With r2SCAN, we obtain for tetragonal MnAuZn₆ in P4/mmm, No. 123 a unit-cell parameter a of 3.983 Å and a lattice parameter c of 7.238 Å.

With PBEsol, we obtain for monoclinic Cs₂KCdF₆ in C2/m, No. 12 a unit-cell parameter a of 11.33 Å, a b lattice parameter of 6.522 Å and a lattice parameter c of 6.574 Å.

With HSE06, we obtain for the (11-20) surface plane of trigonal NiSiP₂ in P3m1, No. 156 (d_slab = 8.6 Å) a computed band gap Eg of 0.00 eV.

With HSE06, we obtain for the (101) surface of Sc5Ag4Zn in P4/mmm (9.9 Å film) a computed band gap Eg of 0.00 eV.

Calculations on the (010) surface of VNiGe in P21/m (12.1 Å film) with r2SCAN yield a density of states N(E) averaged over approximately EF ± 0.2 eV of 0.744 states/eV per atom.

With r2SCAN+rVV10, we obtain for the (10-10) surface plane of trigonal ZrNbMn₄ in P-3m1, No. 164 (d_slab = 4.2 Å) a magnetic moment of 2.17 Bohr magnetons per atom.

Calculations on the (101) surface plane of tetragonal Mg₅Zr₄ in I4/mmm, No. 139 (d_slab = 7.6 Å) with r2SCAN yield a work function Φ of 3.65 eV.

Calculations on the (001) surface of CoPTe in P213 (11.5 Å film) with r2SCAN+rVV10 yield an E_vac − E_CBM of 4.70 eV.

Calculations on a neutral scandium monovacancy (V(Sc)) (site 1 of 3) in monoclinic Sc₅S₇ in C2/m, No. 12 (36-atom simulation cell) with r2SCAN yield a density of states N(E) averaged over approximately EF ± 0.4 eV of 0.014 states/eV per atom.

In experiments on NaNiO2 (monoclinic Jahn-Teller distorted layered structure, C2/m), the ordered moment is 1 μB (powder, for Ni, neutron diffraction). With PBEsol+U+SOC, we obtain for NaNiO2 in P21/c a max. atomic spin moment ms of 0.979 Bohr magnetons and a largest orbital moment magnitude on any atom of 0.079 Bohr magnetons.

With HSE06, we obtain for a phosphorus-on-germanium substitution (P(Ge)) (site 8 of 11) in monoclinic Ge₁₁Si₅ in Cm, No. 8 (1-in-33 replacement) (remark: doubtful: it includes the strain energy of another functional's geometry) a substitutional energy of 0.75 eV.

Calculations on a neutral Sn vacancy in SnSi11 in C222 (48-atom cell) with TASK yield a computed energy of the lowest unoccupied state relative to the highest occupied state of 0.000 eV.

With HISS, we obtain for a (0001) film of MnPt2Ni9 (about 12 Å thick ({111} on the underlying cubic axes), with Pd for the outermost Ni) a magnetic moment of 0.90 Bohr magnetons per atom.

Experimentally, undoped KTaO3 (perovskite, Pm-3m) has a band gap of 3.5 eV. Calculations on a neutral interstitial lithium atom (Liᵢ) in monoclinic KTaO₃ (potassium tantalum oxide) in C2/m, No. 12 (30-atom simulation cell) with HSE06 yield a computed width of the largest electronic gap close to EF of 4.429 eV, a computed energy of the lowest unoccupied state relative to the highest occupied state of 1.265 eV and a net spin magnetic moment per cell of 1 Bohr magnetons.

With r2SCAN, we obtain for the (110) surface plane of orthorhombic ScPd in Cmcm, No. 63 (d_slab = 9.4 Å) a density of states N(E) averaged over approximately EF ± 0.2 eV of 0.798 states/eV per atom.

Calculations on rhombohedral La₅NS₄ in R-3m, No. 166 with SevenNet-0 (machine-learned potential) yield a ΔHf of -1.99 eV atom⁻¹.

With r2SCAN, we obtain for a neutral sulfur self-interstitial (Sᵢ) in tetragonal CoNi₅S₈ in I-4m2, No. 119 (28-site supercell, all Δμ = 0 relative to the elemental phases) an E_form of 3.29 eV.

Calculations on hexagonal PtAs in P6₃/mmc, No. 194 with r2SCAN yield a unit-cell parameter a of 3.877 Å, a lattice parameter c of 5.467 Å, a crystal density of 12.60 g/cm³, a mean nearest-neighbour distance of 2.623 Å and a shortest interatomic distance d_min of 2.623 Å.

Calculations on a neutral gallium monovacancy (V(Ga)) in tetragonal InGaAl₂N₄ in I-42m, No. 121 (32-atom simulation cell) with PBEsol yield a net spin magnetic moment per cell of 3 Bohr magnetons and a max. atomic spin moment ms of 0.510 Bohr magnetons.

Calculations on a nanosheet of monoclinic Sc₂BiSbTe₆ in Pm, No. 6 (1-layer-thick film) with TM yield a computed minimum direct band gap of 1.266 eV.

With r2SCAN-L, we obtain for a niobium-on-vanadium substitution (Nb(V)) in cubic V₂WFe in Fm-3m, No. 225 (1-in-16 replacement) a density of states N(E) averaged over approximately EF ± 0.4 eV of 0.791 states/eV per atom.

With HSE06, we obtain for S substituting for Se (next to 3 Be and 1 Mg) in MgBe2Se3 in Cc (4.17% S) (remark: doubtful: the cell may not be fully relaxed) a unit-cell parameter a of 6.588 Å, a b lattice parameter of 11.54 Å, a lattice parameter c of 6.536 Å and a volumetric strain based on volume per atom of -0.888 %.

With r2SCAN, we obtain for monoclinic Pb₃Sn₂S₅ in C2/m, No. 12 a computed minimum direct band gap of 0.163 eV.

With PBEsol, we obtain for neutral antisite lutetium on the aluminum sublattice (Lu(Al)) (12-fold site) in tetragonal LuCr₄Al₈ in I4/mmm, No. 139 (26-atom simulation cell) (remark: doubtful) an average nearest-neighbor outward relaxation at the defect site of 0.055 Å and a max. displacement of host atoms of 0.111 Å.